Simulation summary

PdNiGe2 (Pmn21), (100) surface, 5.3 Å film; RPBE; calculated band gap: 0.00 eV
ZrGeSi4N8 (Pm); HSE06@PBE; calculated band gap: 3.89 eV
Ag2S (silver sulfide) (Cmcm), (010)-oriented surface, 13.9-Å-thick slab; HSE06@PBE; calculated band gap: 2.44 eV; vs experiment: bulk Ag2S (monoclinic phase I (distorted anti-PbCl2 type), P21/c): band gap = 0.9 eV (synchrotron IR transmission)
3C-silicon carbide (F-43m); HSE06@PBE; calculated band gap: 2.28 eV; vs experiment: band gap = 2.2 eV (3C, 298 K)
(111) vacancy-ordered double perovskite cesium hexabromostannate surface (Fm-3m), 18.7-Å-thick slab; HSE06@PBE; calculated band gap: 2.53 eV
cubic boron phosphide; HSE06@PBE; calculated band gap: 1.96 eV; vs experiment: band gap = 2.1 eV (zincblende, 300 K)
WS2 (tungsten disulfide) (P63/mmc), two-dimensional crystal, 1-layer; r²SCAN; calculated band gap: 2.05 eV; vs experiment: WS2 (monolayer, P63/mmc): optical gap = 1.97 eV (monolayer, photoluminescence)
LiGaS2 (lithium thiogallate) (R3m); GGA-PBE; calculated band gap: 1.27 eV; vs experiment: LiGaS2 (orthorhombic Pna21): band gap = 4.15 eV (single crystal, optical absorption)
GeI2 (germanium diiodide) (R-3m), two-dimensional crystal, 2-layer-thick film; rev-vdW-DF2; calculated band gap: 2.04 eV; vs experiment: bulk GeI2 (P-3m1): band gap = 2.59 eV (optical measurement)
(100) Mg3H2Cl4 surface (I4/mmm), 14.6-Å-thick slab; HSE06@PBE; calculated band gap: 5.22 eV
Si6GeC5 (C2); vdW-DF-C09; calculated band gap: 0.00 eV
Ga2AlAs3 (Imm2); HSE06@PBE; calculated band gap: 1.62 eV
(010) GaAlAsP surface (Cm), 17.7-Å-thick slab; HSE06@PBE; calculated band gap: 1.70 eV
MgSnO3 (magnesium metastannate) (R32); PBE+D3(BJ); calculated band gap: 2.30 eV; vs experiment: MgSnO3 (phase not stated): optical gap = 3.38 eV (film, direct allowed, spray-deposited from 1:1 Mg:Sn solution, annealed at 500 C, Tauc plot)
(001) TaMoO4 surface (P21/c), 9.9-Å-thick slab; r²SCAN (remark: doubtful: the cells may differ in a second way, such as a distortion that only some of them made, so their differences needn't come from the stated change); calculated band gap: 0.21 eV
NbSnS4 (P2/m), two-dimensional crystal, 4-layer-thick film; r2SCAN+D3(BJ); calculated band gap: 0.00 eV